Simulation summary

Crystal, Space group, System, Method, Remark, Result, measured
trigonal In2BNAs2, P3m1, -, DFT-PBEsol, -, E_f 0.07 eV per atom, -
NbS2F2, P-1, at 4 GPa, r²SCAN+D3(BJ), -, calculated band gap 1.74 eV, -
orthorhombic Sr2Ni3AuZn4, Amm2, -, DFT-r2SCAN, -, E_f -0.24 eV per atom, -
rhombohedral ordered Hg0.2Zn0.8S0.2Te0.8, R3m, +1% uniaxial strain along [1-100], r²SCAN50+SOC, -, calculated band gap 2.68 eV, -
rhombohedral CsIrSe2, R3m, -, DFT-PBEsol, -, CBM effective mass 0.39 m_0, -
BaZnInGa2, Imm2, -, DFT-r2SCAN, -, dimensionless electron–phonon coupling λel-ph 0.501; mean free path le of conduction electrons at room temperature 7.773 nm, -
NaRbZnS2, P3m1, -, DFT-PBEsol, doubtful, directional harmonic mean hole mass ⟨1/mh*⟩⁻¹ 1.400 m_0, -
orthorhombic HfV3N2, Amm2, on the lattice of HfZr3N2, DFT (LDA), -, N(E) within ~0.2 eV of EF 1.158 states/eV per atom; spin polarization near the Fermi level 4.65 %; highest spin moment of any atom 0.825 μ_B, -
orthorhombic BaCdAu2Ag, F222, -, LDA (VWN), -, N(E) within ~0.4 eV of EF 0.405 states/eV per atom, -
tetragonal zircon BiVO4, -, -, DFT-PBEsol, -, polycrystalline shear modulus in the Voigt-Reuss-Hill approximation 37.12 GPa; Hill-averaged Young's modulus 101.1 GPa; elastic constant C11 202.0 GPa; elastic constant C12 44.91 GPa; elastic constant C13 89.16 GPa, -
tetragonal Co2MnAl, P4/mmm, -, SevenNet-0 (machine-learned potential), -, average volume per atom 12.0 A^3/atom, -
trigonal In2AlAsSb2, P3m1, +2% biaxial strain in the (0001) plane, DFT (LDA), -, average volume per atom 30.5 A^3/atom, -
orthorhombic HfO2, Pca2_1, -, SCAN+rVV10, -, average volume per atom 10.8 A^3/atom, HfO2 (P21/c): volume 11.53 Å³/atom (diffraction)
AgIn, C2/m, -, DFT-r2SCAN, -, average volume per atom 20.9 A^3/atom, -
tetragonal NiAu3, P4/mmm, -, DFT (LDA), -, N(E) within ~0.2 eV of EF 0.562 states/eV per atom; Fermi velocity averaged over the Fermi surface 5.261 10⁵ m/s, -
cubic Ir7Sn, Fm-3m, -, SCAN, -, N(E) within ~0.2 eV of EF 0.645 states/eV per atom, -
Ru4Zn2AlGe, P4/mmm, -, DFT-r2SCAN, -, average volume per atom 13.3 A^3/atom, -
rhombohedral Cu3VS3Se, R3m, -, DFT-HSE06, -, E_f -0.70 eV per atom, -
tetragonal ordered Cd0.4Zn0.6Te, I-4m2, -, DFT-HSE06, -, E_f -0.60 eV per atom, -
tetragonal LaTiNiAs2, I-4m2, on the lattice of SrTiNiAs2, PBEsol+DMFT, -, largest screened d-shell local moment in the paramagnetic phase 0.224 μ_B; largest unscreened (instantaneous) d-shell local moment 1.621 μ_B; quasiparticle mass enhancement 1.191, -
trigonal BaCo2F6, P-31m, +0.8% uniaxial strain along [11-20], r²SCAN0, -, total magnetic moment per atom 0.67 Bohr magnetons per atom, -
tetragonal Sr4CdS5, I4/mmm, -, WC, -, CBM effective mass 0.31 m_0, -
trigonal Ca2H3Cl, P-3m1, -, DFT-r2SCAN, -, "average high-frequency dielectric constant 4.198; n_avg (long-wavelength limit, mean over directions) 2.049; extraordinary minus ordinary refractive index -0.165", -
orthorhombic TiAg, Pmma, +2.4% biaxial strain in the (010) plane, HSE03, -, total magnetic moment per atom 0.76 Bohr magnetons per atom, -
Mg2Hg4Se5S, Cm, +0.75% biaxial strain in the (100) plane, BEEF-vdW, -, average volume per atom 29.7 A^3/atom, -
monoclinic ordered Mg0.25Zn0.75S0.25Te0.75, Pm, -, PET-MAD-S 1.6+D3(BJ) (machine-learned potential), -, E_f -0.76 eV per atom, -
orthorhombic MgPt2Ni, Cmmm, +2.25% shear strain between [010] and [100], DFT-r2SCAN, without LO-TO splitting, top zone-centre optical mode 333 cm⁻¹, -
rhombohedral SrSbH, R3m, -, DFT-HSE06, -, calculated min. direct gap 2.153 eV, -
Ba2AgO4, I4/mmm, -, SevenNet-l3i5 (machine-learned potential), -, wavenumber of the lowest-lying optical phonon at the Brillouin zone centre (negative if imaginary) 66.30 cm⁻¹, -
hexagonal YScCTe, P-6m2, -, PET-OMAD-S (machine-learned potential), -, polycrystalline shear modulus in the Voigt-Reuss-Hill approximation 65.04 GPa; Hill-averaged Young's modulus 159.1 GPa; elastic constant C11 168.5 GPa; elastic constant C12 48.82 GPa; elastic constant C13 61.51 GPa; elastic constant C33 184.2 GPa, -
cubic ScPdNi4, F-43m, "+3% uniaxial strain along [110], other dimensions held", DFT-r2SCAN, -, wavenumber of the lowest-lying optical phonon at the Brillouin zone centre (negative if imaginary) 111.7 cm⁻¹, -
cubic CaO2, Pa-3, -, SevenNet-0 (machine-learned potential), -, average volume per atom 13.5 A^3/atom, -